Calculations on cubic trizirconium tetranitride with BLYP yield a calculated direct gap Eg^dir of 0.97 eV. Experimentally, Zr3N4 (I-43d) has a band gap of 1.6 eV (cubic (c-Zr3N4)). With HSEsol, we obtain for VAgK₂S₄ (space group Fddd) a calculated direct gap Eg^dir of 2.43 eV. With revPBE+D3, we obtain for YInO3 (space group P63cm) a calculated direct gap Eg^dir of 2.37 eV. With r2SCANh, we obtain for LiBaF₃ (barium lithium fluoride) (space group Pm3̄m) a calculated direct gap Eg^dir of 8.43 eV. When LiBaF3 (Pm-3m) is measured, the band gap is 9.8 eV. Calculations on SbSBr (space group Pnma) (on the r2SCAN+rVV10 structure) with HISS yield a calculated direct gap Eg^dir of 2.87 eV. When it is measured, the optical gap is 2.2 eV (approximate, light absorption). Calculations on ZnS2 (space group Pa-3) (on the r2SCAN structure) with CAM-B3LYP yield a calculated direct gap Eg^dir of 5.85 eV. Calculations on V₂Ba₂Te₂O₁₁ (space group P2₁/m) with optB86b-vdW yield a calculated direct gap Eg^dir of 3.19 eV. Calculations on defect chalcopyrite CdIn2Te4 (space group I-4) with HSE06+D3 yield a calculated direct gap Eg^dir of 1.72 eV. Experimentally, it has a smallest direct gap of 1.25 eV. Calculations on Sn₃HgCs₂S₈ (space group P2₁2₁2₁) (after r2SCAN+rVV10 structural relaxation) with DD-RSH-CAM with spin-orbit coupling yield a calculated direct gap Eg^dir of 3.36 eV. When it is measured, the band gap is 2.72 eV (orthorhombic). With HSE06 hybrid DFT, we obtain for Th₃N₄ (trithorium tetranitride) (space group R3̄m) a calculated direct gap Eg^dir of 2.83 eV. Calculations on CdI2-type cobalt dibromide (at the r2SCAN+U+rVV10 geometry) with G0W0@HSE06 yield a calculated direct gap Eg^dir of 4.94 eV. Experimentally, CoBr2 (P-3m1) has a band gap of 3.0 eV (film, 1 layer, scanning tunnelling spectroscopy). Calculations on Fe₂BaSe₃ (space group Pnma) with B3LYP yield a calculated direct gap Eg^dir of 2.35 eV. In the lab, it shows a band gap of 0.25 eV (single crystal, 300 K, optical conductivity onset from reflectivity). Calculations on aluminate sodalite WAl₆Ca₄O₁₆ (space group I4̄3m) with PBE0 yield a calculated direct gap Eg^dir of 6.29 eV. With r2SCAN0, we obtain for Ba2YInTe5 (space group Cmc21) (on the r2SCAN+rVV10 structure) a calculated direct gap Eg^dir of 2.24 eV. When Ba2YInTe5 (Cmc21) is measured, the band gap is 1.36 eV (powder, diffuse reflectance). With r2SCAN0, we obtain for cristobalite-type boron orthophosphate (with r2SCAN cell and atomic positions) a calculated direct gap Eg^dir of 10.93 eV. With PBE+U, we obtain for layered VLiO₂ (space group R3̄m) a calculated direct gap Eg^dir of 1.70 eV.